First-principles data

compound  space group  case  functional  remark  result  experimental value
hexagonal InYO3  P6_3cm  -  SCAN0  -  computed widest gap near the Fermi level 4.554 eV; computed gap between filled and empty levels 4.554 eV  band gap = 3.8 eV (powder, diffuse reflectance edge)
rhombohedral SnPd4Mn2Sb  R-3m  point defect Bi_Sb, site fraction 1/4  PET-OMat-S (machine-learned potential)  -  substitution energy 0.65 eV  -
tetragonal MnMgP(100) surface  P4/nmm  film thickness 7.4 Å  HSEsol  -  net magnetic moment 1.25 μB per atom  -
tetragonal Cu3Ni  P4/mmm  -  r²SCAN  -  lattice constant a 2.513 Å; lattice constant c 7.054 Å  -
trigonal PtTiS3Se  P3m1  -  SG4  -  computed gap between filled and empty levels 0.000 eV  -
trigonal Zr2Hf2S5Se3  P3m1  neutral point defect Li_i, 36-atom host supercell, chemical potentials taken from the elemental phases  r²SCAN+D3(BJ)-ATM  -  formation energy -1.73 eV  -
monoclinic AlV5  C2/m  -  r²SCAN+rVV10  -  density of states within about 0.4 eV of the Fermi level 0.982 states/eV per atom  -
tetragonal RhCrTi2(110) surface  P4/mmm  film thickness 4.2 Å  LDA  -  density of states within about 0.2 eV of the Fermi level 1.417 states/eV per atom  -
orthorhombic Cd3BeO4  Pmn2_1  -  HSE06  -  computed widest gap near the Fermi level 1.841 eV; computed gap between filled and empty levels 1.841 eV  -
La3Au2Si4  C2/m  (110) surface, 7.9 Å film  GGA-PBEsol  -  surface energy 1.24 J/m²  -
monoclinic Ag4Y4Se3STe4  Pm  -  GGA-PBEsol  -  longitudinal speed of sound in a polycrystal 3.597 km/s; transverse speed of sound in a polycrystal 1.565 km/s; elastic Debye temperature 178.3 K  -
cubic Sr2NaO6I  Fm-3m  -  WC  -  bulk modulus 94 GPa  -
monoclinic W3VNb3  Cm  -  mBEEF  doubtful: it includes the strain energy of another functional's geometry  energy of mixing from V4W3 and Nb4W3 in the R-3m structure 21.39 meV/atom  -
Bi2Sb4SeTe8  -  neutral Te-on-Bi antisite (next to 2 Se and 4 Te) in a sheet, 30-atom cell  SG4  doubtful  work function 4.54 eV  -
GaAlS3  Cmc21  -  LDA  -  mean electron effective mass 0.45 electron masses  -
tetragonal ordered Ga0.2Al0.8N  I4/m  -  PET-OMat-S (machine-learned potential)  -  shear modulus (Hill average) 180.4 GPa; Young's modulus (Hill average) 440.6 GPa; elastic constant C11 459.4 GPa; elastic constant C12 138.7 GPa; elastic constant C13 192.3 GPa; elastic constant C33 408.1 GPa  -
trigonal Nb2ZrSi2C5  P3m1  point defect B_Si (site 2 of 2), site fraction 1/8  r²SCAN  -  substitution energy 2.61 eV  -
CoAu3Al6  P3m1  Cd substituting for Au (next to 7 Al), 1 in 12  HSE06  -  density of states within about 0.4 eV of the Fermi level 0.184 states/eV per atom  -
tetragonal GaNiFe2(100) surface  I4/mmm  film thickness 6.9 Å  GGA-PBEsol  -  net magnetic moment 1.29 μB per atom  -
Ca6ZnAl  I4/mmm  (100) surface, 13.2 Å film  r²SCAN  -  mean distance to the nearest neighbour 3.316 Å; distance between the film's outermost nuclei 10.78 Å; shortest distance between two atoms 3.057 Å  -
rhombohedral Al2B4N5As  R3  point defect Ge_Al (site 2 of 2), site fraction 1/8  r²SCAN+D3(BJ)  doubtful: it includes the strain energy of another functional's geometry  substitution energy 5.27 eV  -
rhombohedral CoFe6(0001) surface  R-3m  film thickness 11.3 Å  HISS  doubtful: the cells may be in different spin or electronic states, so their differences needn't come from the stated change  density of states within about 0.2 eV of the Fermi level 0.190 states/eV per atom; spin polarisation near the Fermi level 21.93 %; largest spin moment on one atom 3.265 μB  -
orthorhombic Cu5Ag(010) surface  Cmmm  film thickness 16.4 Å  r²SCAN+SOC  doubtful  density of states within about 0.2 eV of the Fermi level 0.374 states/eV per atom  -
A15 V3Pt  Pm-3n  Co substituting for Pt, 1 in 8  LDA  doubtful: it includes the strain energy of another functional's geometry  substitution energy 0.90 eV  -